Computed values

SrPbHf2O6 (Imm2) was studied in optB86b-vdW, where its computed bandgap energy equals 3.51 eV.
hexagonal HfMoP (P-62m, No. 189) was studied in LDA, where its computed bandgap energy equals 0.00 eV.
rhombohedral In2Al2PSb3 (R3m, No. 160) was studied in sX-LDA, where its computed bandgap energy equals 0.00 eV.
sinoite (Si2N2O) was studied in M11, where its computed bandgap energy equals 11.42 eV.
Within HSE06, AuAgBr6 (R-3) is found to have a computed bandgap energy of 1.00 eV.
tetragonal NaBTiO4 (I-4, No. 82) was studied in PBEsol+DMFT, where its computed bandgap energy equals 5.64 eV.
monoclinic InAuI2 (C2/m, No. 12) (-0.5% uniaxial strain along [100]) was studied in r²SCAN, where its computed bandgap energy equals 0.60 eV.
ZrSeH2 (R3m) (on the lattice of ZrSH2) was studied in HSE06, where its computed bandgap energy equals 0.83 eV.
RbNa2TeH (P4/mmm) was studied in DD-r²SCANH, where its computed bandgap energy equals 3.44 eV.
Within GGA-PBEsol, tetragonal Cs2GeCl2Br2 (I4/mmm, No. 139) is found to have a computed bandgap energy of 1.45 eV.
MgSc2SiO6 (R-3) was studied in SCAN+rVV10, where its computed bandgap energy equals 5.11 eV.
Within M11, orthorhombic ordered Mg0.5Zn0.5O (Pmmn, No. 59) is found to have a computed bandgap energy of 10.76 eV. When Mg0.5Zn0.5O (alloy) is measured, the band gap is 4.5 eV (film, metastable solid solution).
triclinic SrZrPbO5 (P-1, No. 2) was studied in HSE06, where its computed bandgap energy equals 2.67 eV.
Within r²SCAN+D3(BJ)-ATM, monoclinic GeO2 (C2, No. 5) is found to have a computed bandgap energy of 4.39 eV. Experiment gives GeO2 (rutile, P42/mnm) a band gap of 4.6 eV (single crystal, spectroscopic ellipsometry).
Within PBEsol0, rhombohedral B2Ga2Al3Sb7 (R3m, No. 160) is found to have a computed bandgap energy of 0.75 eV.
Hg4SSe2Te (P2/m) was studied in HSE06, where its computed bandgap energy equals 0.00 eV.